r2SCAN+D4 gives monoclinic P3N3Br6Cl2 in Cm a cell volume per atom of 27.8 A^3/atom.
r2SCAN+rVV10 gives monoclinic cesium telluride (CsTe4) in P2_1/c a cell volume per atom of 40.5 A^3/atom.
HSEsol gives tetragonal Li2CdGeSe4 in I-42m a cell volume per atom of 23.8 A^3/atom.
r2SCAN+rVV10 predicts that Rb2PdSe4S2 in P42/m has a cell volume per atom of 27.9 A^3/atom.
r2SCAN+U gives tetragonal calcium manganese fluoride (CaMnF4) in I4/mcm a cell volume per atom of 12.7 A^3/atom.
r²SCAN predicts that rhombohedral lutetium nickel arsenide (Lu2Ni14As3) in R3m has a cell volume per atom of 12.4 A^3/atom.
r²SCAN predicts that orthorhombic RbAgGe2S5 in P222_1 has a cell volume per atom of 24.4 A^3/atom.
r²SCAN gives cubic Mg7Mn intermetallic in Im-3m a cell volume per atom of 21.2 A^3/atom.
r2SCAN+U predicts that rhombohedral manganese technetium oxide (MnTcO3) in R-3 has a cell volume per atom of 11.2 A^3/atom.
HSE predicts that hexagonal sodium silver phosphide (Na2AgP) in P6_3/mmc has a cell volume per atom of 20.4 A^3/atom.
r²SCAN gives rhombohedral K2RuSbO6 in R3 a cell volume per atom of 15.0 A^3/atom.
r²SCAN predicts that monoclinic cesium iron selenide (CsFeSe2) in C2 has a cell volume per atom of 31.1 A^3/atom.
r²SCAN predicts that tetragonal Au4In3Sn5 intermetallic in P-4m2 has a cell volume per atom of 24.7 A^3/atom.
r2SCAN+rVV10 gives orthorhombic Bi4O4TeCl in Cmmm a cell volume per atom of 19.6 A^3/atom.
As measured, SrAu2Si2 (I4/mmm) has a volume of 19.36 Å³/atom (diffraction). r²SCAN predicts that SrAu2Si2 in I4/mmm has a cell volume per atom of 19.9 A^3/atom.
r2SCAN+U gives monoclinic chromium titanium oxide (CrTiO3) in P2/m a cell volume per atom of 10.9 A^3/atom.